brannerite-type ZnV2O6 was studied in r2SCAN+rVV10, where its calculated direct band gap equals 2.54 eV. Experimentally, it has a smallest direct gap of 2.6 eV (powder, diffuse reflectance). ScBeB4 (space group Cmmm) was studied in time-dependent LDA, where its TDDFT principal electron energy-loss peak position equals 22.0 eV.